Simulation summary

triclinic Mg5ScAl7Si5N18 in P1 by HSE06 -> calculated E_g^dir 5.22 eV
KBaP in P-62m by HSE06 -> calculated E_g^dir 1.31 eV
PbClF in P31m by HSE06 -> calculated E_g^dir 4.46 eV [experiment: PbClF (P4/nmm): band gap 5.2 eV (single crystal, reflection spectroscopy)]
orthorhombic PbSbO2Cl in Cmcm by HSE06 -> calculated E_g^dir 2.84 eV